First-principles data

crystal & symmetry & system & experimental value & method & remark & result \\
\hline
SrBi$_2$O$_4$ & C2/m, monoclinic & (100) in-plane biaxial strain of -1.5% & - & rVV10 & without LO-TO splitting & ω$_{max}$(Γ) 622 cm-1 \\
Pb$_2$SiS$_4$ & P2$_1$/m, monoclinic & - & - & r²SCAN & without LO-TO splitting & ω$_{max}$(Γ) 539 cm-1 \\
TiSiC$_2$ & P-4m2, tetragonal & +2% axial strain along [001] at fixed cross-section & - & PBEsol+DMFT & - & largest long-lived d-shell local moment in the paramagnetic state 0.043 μ_B; largest instantaneous d-shell magnetic moment 1.459 μ_B \\
NaBaScWO$_6$ & F-43m, cubic & - & - & GGA-PBEsol & - & B$_0$ 161 GPa \\
Na6OTe2 & Fm-3m & - & - & GGA-PBEsol & - & formation energy -0.96 eV per atom \\
BaCaCdAs2 & Cmc21 & on the lattice of BaCaCdSb2 & - & HSE06 & - & calculated direct band gap 0.806 eV \\
CaMgGe & P4/nmm & - & - & PET-OMat-S (machine-learned potential) & - & B$_0$ 43 GPa \\
TiNBr & R-3m, rhombohedral & -3% uniaxial strain parallel to [11-20] & - & MACE-MPA-0+D3(BJ) (machine-learned potential) & - & lowest optical-branch frequency at the BZ center (negative for an imaginary mode) 65.82 cm-1 \\
LaBiScAlO$_6$ & R3, rhombohedral & - & - & HSE03 & - & calculated direct band gap 3.861 eV; direction-averaged hole mass m$_h$ (harmonic mean) 2.022 mₑ \\
InB$_3$Sb$_4$ & Cm, monoclinic & - & - & LDA & - & average DOS within approximately ±0.2 eV of the Fermi level 0.098 states/eV per atom \\
HfCoGe & P4/nmm, tetragonal & - & - & r²SCAN & - & formation energy -0.59 eV per atom \\
TlHHfF$_6$ & P1, triclinic & - & - & r²SCAN & doubtful: it includes the strain energy of another functional's geometry & formation energy -3.02 eV per atom \\
La2Zn2PSbO2 & P4mm & +1.5% uniaxial strain along [100] & - & r²SCAN & - & lowest optical-branch frequency at the BZ center (negative for an imaginary mode) 54.27 cm-1 \\
ScNaO$_2$ & R-3m, rhombohedral & - & - & vdW-DF-cx & - & volume per atom 14.2 Å3/atom \\
Sr$_2$AuO$_2$Br & R-3m, rhombohedral & - & - & r2SCAN+D3(BJ)-ATM & - & formation energy -2.29 eV per atom \\
CsLaTe2 & P63/mmc & - & - & r²SCAN & - & formation energy -1.78 eV per atom \\
K$_2$CaGe$_2$S$_4$ & C2/m, monoclinic & - & - & r²SCAN & - & electron effective mass 0.39 mₑ \\
Zr$_2$CO & P4/mmm, tetragonal & - & - & MACE-MPA-0 (machine-learned potential) & without LO-TO splitting & ω$_{max}$(Γ) 395 cm-1 \\
V$_5$Ru & Cmmm, orthorhombic & (100) in-plane biaxial strain of +0.75% & - & HSE06 & - & lowest optical-branch frequency at the BZ center (negative for an imaginary mode) 198.3 cm-1 \\
TiW$_2$Mo$_2$C$_5$ & P3m1, trigonal & - & - & MACE-MPA-0 (machine-learned potential) & without LO-TO splitting & ω$_{max}$(Γ) 619 cm-1 \\
In$_4$Al$_2$PSb$_5$ & P3m1, trigonal & at the lattice parameters of Ga$_4$Al$_2$PSb$_5$ & - & PET-OMat-S (machine-learned potential) & without LO-TO splitting & ω$_{max}$(Γ) 346 cm-1 \\
CsLiTiF$_6$ & P312, trigonal & - & - & HSE06 & - & calculated energy band gap 7.03 eV \\
SrMgSi$_3$ & I-4m2, tetragonal & at the lattice parameters of SrMgAl$_3$ & - & GGA-PBEsol & - & average DOS within approximately ±0.2 eV of the Fermi level 0.319 states/eV per atom; free-carrier plasma energy averaged over all directions 3.901 eV; Drude ħω_p (ab-plane component) 3.942 eV; unscreened plasma frequency along c 3.819 eV; direction-averaged resistivity scaling figure of merit (ρ$_{0λ}$) 23.26 10⁻¹⁶ Ω m²; bulk resistivity × MFP, basal plane 22.73 10⁻¹⁶ Ω m² \\
ZnSe & P3m1 & on the lattice of ZnS & unstrained ZnSe (zinc blende, F-43m): highest zone-centre phonon = 205 cm⁻¹ (powder, 300 K, Raman scattering) & GGA-PBEsol & without LO-TO splitting & ω$_{max}$(Γ) 294 cm-1 \\